CaCu₂AsP (P3m1) was studied in DFT-PBEsol, where its volume equals 17.7 Å³ per atom.
Within DFT-PBEsol, Y₃LuZn₄P₄O₄ (Pm) is found to have a volume of 15.9 Å³ per atom.
the hafnium nitride Hf₄N (Cmmm) was studied in PET-OMAD-S (machine-learned potential), where its volume equals 18.0 Å³ per atom.
Within PET-OMat-S (machine-learned potential), NbAs₂ (niobium diarsenide) (C2/m) is found to have a volume of 18.6 Å³ per atom. As measured, it has a volume of 18.01 Å³/atom (295 K, diffraction).
Within DFT (r2SCAN), RbKC₂O₂ (Cmcm) is found to have a volume of 17.4 Å³ per atom.
Sc3PdGa2 (P4/mmm) was studied in SevenNet-l3i5 (machine-learned potential), where its volume equals 18.8 Å³ per atom.
Within DFT (r2SCAN), CaNbIr2Zn (F222) is found to have a volume of 19.1 Å³ per atom.
the strontium lanthanum copper antimonide SrLaCu₂Sb₂ (P3̄m1) was studied in DFT-PBEsol, where its volume equals 24.6 Å³ per atom.
the scandium titanium tantalum oxide ScTiTaO₆ (P4₂nm) was studied in SevenNet-0+D3(BJ) (machine-learned potential), where its volume equals 11.5 Å³ per atom.
Mn4Ni5PdCu2 (I4mm) was studied in DFT (r2SCAN), where its volume equals 12.3 Å³ per atom.
Within DFT (r2SCAN), the Sr-Rh-Zn compound SrRhZn (P4/nmm) is found to have a volume of 23.6 Å³ per atom.
Within PET-OMat-S (machine-learned potential), the sodium molybdenum fluoride Na₂MoF₆ (P3̄1m) is found to have a volume of 14.2 Å³ per atom.
MgBeSi₂As₃P (P1) was studied in PET-OMAD-S (machine-learned potential), where its volume equals 20.4 Å³ per atom.
Within DFT (r2SCAN), the Li-Yb-Pb compound LiYbPb (P6̄m2) is found to have a volume of 24.7 Å³ per atom. When LiYbPb (P-6m2) is measured, the volume is 25.42 Å³/atom (293 K, diffraction).
Y₃GeC (Pm3̄m) was studied in WC, where its volume equals 21.6 Å³ per atom.
the Hf-Ti-In-Al compound HfTiInAl (I4/mmm) was studied in hybrid DFT (HSE06), where its volume equals 18.8 Å³ per atom.
Within DFT (r2SCAN), the Ag-Cu-Al-In compound AgCu₂Al₂In₂ (Amm2) is found to have a volume of 17.3 Å³ per atom.
Within MEAM (force field), the Fe-Co-Ni compound FeCoNi₃ (R3m) is found to have a volume of 11.2 Å³ per atom.
TiTaAl2C4 (C2/m) was studied in PET-OMat-S (machine-learned potential), where its volume equals 10.3 Å³ per atom.
Within DFT-PBEsol, Fe5Ni4Ir2Ga (P1) is found to have a volume of 11.6 Å³ per atom.
Within MACE-MPA-0 (machine-learned potential), the calcium cobalt nickel oxide Ca₄CoNi₃O₄ (Fmmm) is found to have a volume of 16.1 Å³ per atom.
Within r2SCAN+D3(BJ)-ATM, MoIr (P4/mmm) is found to have a volume of 14.7 Å³ per atom. As measured, MoIr (Pmma) has a volume of 14.64 Å³/atom (diffraction).
MgZnGa2Al2O8 (Imm2) was studied in WC, where its volume equals 10.1 Å³ per atom.
Within PET-OMat-S (machine-learned potential), the Ta-Pd compound Ta₈Pd (I4/mmm) is found to have a volume of 17.9 Å³ per atom.